Simulation summary

compound, symmetry, case, theory, remark, result, lab value
Mo₂W, P3̄m1, -, PBEsol, -, volume per atom 15 Å3/atom, -
MnAuAl4, I422, -, PBE, -, calculated band-gap energy 0.0 eV, -
TlMnCsF₆, Imma, -, PBE+U, -, volume per atom 20 Å3/atom, -
BaSc2TiO6, R32, -, PBE+U+D3(BJ)-ATM, -, lowest zone-centre optic mode frequency (negative when imaginary) -272.4 1/cm, -
Na3GaO3, C2/m, -, MACE-MPA-0+D3(BJ) (machine-learned potential), without LO-TO splitting, highest Γ-point phonon frequency 663 1/cm, -
GaAl4P5, Imm2, -0.5% uniaxial strain along [010], PBE, -, volume per atom 21 Å3/atom, -
IrPt2NiSi4, Pm, +0.75% biaxial strain in the (100) plane, PBE, -, DOS near E_F (about ±0.2 eV) 0.266 states/eV per atom; E_strain 1.547 meV per atom; mean biaxial stress (tension positive) 2.420 GPa, -
SrFeCO2, P4/mmm, -, PET-OMat-S (machine-learned potential), -, volume per atom 13 Å3/atom, -
InPd, P6̄m2, -, PBEsol, -, DOS near E_F (about ±0.2 eV) 0.424 states/eV per atom; ⟨v_F⟩ 7.637 10⁵ m/s, -
Sn2CO6, C2, -, PBEsol, -, volume per atom 12 Å3/atom, -
Zn₂SSe, P4̄m2, +0.75% (110) biaxial strain, PET-OMat-S (machine-learned potential), -, volume per atom 22 Å3/atom, -
ZnCdS₂, P4̄m2, -1.5% uniaxial deformation along [100], PBE, without LO-TO splitting, highest Γ-point phonon frequency 296 1/cm, -
In4ScAlN6, P3m1, at 10 GPa, PBEsol, without LO-TO splitting, highest Γ-point phonon frequency 791 1/cm, -
Au3In4Sn2, P-3m1, "+2.25% uniaxial strain along [0001], other dimensions held", r2SCAN+SOC, -, calculated band-gap energy 0.0 eV, -
AlBCS, P3m1, -, LDA, -, DOS near E_F (about ±0.2 eV) 0.254 states/eV per atom; ⟨v_F⟩ 7.714 10⁵ m/s, -
MnPS3, C2/m, +2% biaxial strain in the (001) plane, rev-vdW-DF2, -, d_max from P to its first coordination shell 2.202 Å; relative change in the (001) interplanar spacing -0.815 %, -
VTi₂HfO₈, Imm2, -, r2SCAN, -, volume per atom 11 Å3/atom, -
cubic barium stannate, Pm3̄m, relaxed from P4mm, PW91, doubtful: it includes the strain energy of another functional's geometry, relative energy E_rel (reference: Pm3̄m structure) -0.02 meV per atom, -
SrPbPI, Pmm2, -, HSE06, -, calculated band-gap energy 0.6 eV, -
M'-YTaO4, P2/c, -1.2% biaxial strain in the (001) plane, PBEsol, -, d_max from Y to its first coordination shell 2.443 Å; relative change in the (001) interplanar spacing 0.829 %, -
AuIn2, Fm-3m, +1% biaxial strain in the (001) plane, LDA, -, DOS near E_F (about ±0.2 eV) 0.347 states/eV per atom; ⟨v_F⟩ 11.30 10⁵ m/s, -
SnSi3C4, P-43m, -3.6% uniaxial strain along [111], LDA, -, static dielectric constant ε_0 11, -
PbTiBa₂O₆, P4/mmm, -, SevenNet-l3i5 (machine-learned potential), -, Voigt–Reuss–Hill shear modulus 76.54 GPa; Hill-averaged Young's modulus 189.3 GPa; elastic stiffness constant C11 223.8 GPa; elastic stiffness constant C12 71.22 GPa; elastic stiffness constant C13 65.65 GPa; elastic stiffness constant C33 225.6 GPa, -
BeMg3Hg3S7, R3m, +1% biaxial strain in the (0001) plane, LDA, -, hole effective mass m_h* harmonically averaged over directions 0.301 mₑ; E_strain 1.193 meV per atom; mean biaxial stress (tension positive) 0.914 GPa, -
BaTi₂O₅ (barium dititanate), C2/m, -, HSE03, -, calculated band-gap energy 3.0 eV, "BaTi2O5 (C2): band gap = 3.4 eV (single crystal, optical absorption edge)"
Hf₄ZrN₅, R3̄m, -, MACE-MPA-0 (machine-learned potential), -, elastic stiffness constant C44 147.8 GPa; polycrystalline Poisson's ratio ν (Hill average) 0.296; longitudinal sound speed in the polycrystalline material 5.989 km/s; shear sound speed (polycrystalline) 3.226 km/s; Debye temperature from elastic wave velocities 471.3 K, -
Au₃PdSr₂Ge₄, I2₁2₁2₁, -, LAK, doubtful: it includes the strain energy of another functional's geometry, formation energy -0.5 eV/atom, -
ZrSe₂ (zirconium diselenide), P3̄m1, -, LDA, -, lowest zone-centre optic mode frequency (negative when imaginary) 116.7 1/cm, -
CdCa₂Ge, Fmmm, -1% uniaxial deformation along [001], PBE, -, volume per atom 26 Å3/atom, -
TiHfSnPbO₆, F4̄3m, -, PBE, -, volume per atom 13 Å3/atom, -
Fe3CoMn2, P3m1, -, PBEsol, -, DOS near E_F (about ±0.2 eV) 1.287 states/eV per atom, -
Ti3AlN4, P3m1, -, PBEsol, -, DOS near E_F (about ±0.2 eV) 0.608 states/eV per atom; Voigt–Reuss–Hill shear modulus 58.58 GPa; Hill-averaged Young's modulus 160.3 GPa; elastic stiffness constant C11 288.0 GPa; elastic stiffness constant C12 160.4 GPa; elastic stiffness constant C13 169.5 GPa, -